First-principles data

InAl$_5$Sb$_6$ (space group Pm), biaxially strained by -1% in the (001) plane
functional: DFT (PBEsol)
remark: doubtful: the result may have an error that comes from the set-up or the analysis
mean electron effective mass: 0.16 electron masses

MnWC2 (space group P63/mmc)
functional: DFT (PBEsol)
density of states within about 0.2 eV of the Fermi level: 0.497 states/eV per atom
shear modulus (Hill average): 279.8 GPa
Young's modulus (Hill average): 674.0 GPa
elastic constant C11: 688.5 GPa
elastic constant C12: 176.5 GPa
elastic constant C13: 212.1 GPa

Gd3S2F4 (space group I4/mmm), +1.5% uniaxial strain along [001]
functional: DFT (PBEsol)
mean transverse strain: -0.392 %

normal spinel magnesium orthostannate (space group Fd$\bar{3}$m)
functional: hybrid DFT (HSE06)
calculated band gap: 3.75 eV

La$_2$IrO$_5$ (space group I4/m), biaxially strained by -0.8% in the (100) plane
functional: DFT (r2SCAN)
lattice constant c: 5.654 Å
density: 7.801 g/cm³
mean distance to the nearest neighbour: 2.098 Å
shortest distance from Ir to its first shell of neighbours: 1.926 Å
longest distance from Ir to its first shell of neighbours: 1.932 Å
strain normal to the (100) plane: 0.609 %

Ta$_5$AgIn$_4$ (space group P4/mmm)
functional: DFT (r2SCAN)
volume: 19.0 Å³ per atom

Ti2Mo2Ru (space group I4/mmm), -2.4% uniaxial strain along [100]
functional: DFT (r2SCAN)
lattice constant c: 15.81 Å
density: 8.600 g/cm³
mean distance to the nearest neighbour: 2.652 Å
shortest distance from Ru to its first shell of neighbours: 2.660 Å
longest distance from Ru to its first shell of neighbours: 2.660 Å
mean transverse strain: 0.541 %

Ba2OTe (space group P4/nmm), -1% biaxial strain in the (001) plane
functional: DFT (PBEsol)
calculated band gap: 1.67 eV
experiment: Ba2OTe (P4/nmm): optical gap 2.93 eV (for light polarised perpendicular to c, at an unstated temperature, by optical absorption, on a thin flake of a single crystal)

Ba2CuNi3P8 (space group P-4m2), -1.2% uniaxial strain along [110]
functional: DFT (r2SCAN)
volume: 17.7 Å³ per atom

SeOH$_2$ (space group Pca2$_1$), at a pressure of 4.5 GPa
functional: rev-vdW-DF2
mean electron effective mass: 0.33 electron masses

Cs2NaSbO4 (space group I-4), at 1 GPa
functional: mTASK
calculated smallest direct gap: 5.284 eV

Hf$_3$Se$_4$Te$_2$ (space group C2/m)
functional: HSEsol
calculated band gap: 0.39 eV

FeCoMn (space group Pnma), +2% [010] uniaxial strain
functional: DFT (r2SCAN)
volume: 10.1 Å³ per atom

Ge2CdBi2 (space group I4/mmm)
functional: DFT (PBEsol)
volume: 24.8 Å³ per atom

UGeSe (space group I4/mmm), +1% uniaxial strain along [001]
functional: DFT-LDA
density of states within about 0.2 eV of the Fermi level: 1.831 states/eV per atom
spin polarisation near the Fermi level: 70.72 %
largest spin moment on one atom: 1.594 μB
experiment: unstrained UGeSe (UGeTe type, I4/mmm): ordered moment 0.3 μB (for U)

CaIn$_2$Sb (space group P4/mmm), at a pressure of 4.5 GPa
functional: DFT (r2SCAN)
volume: 24.6 Å³ per atom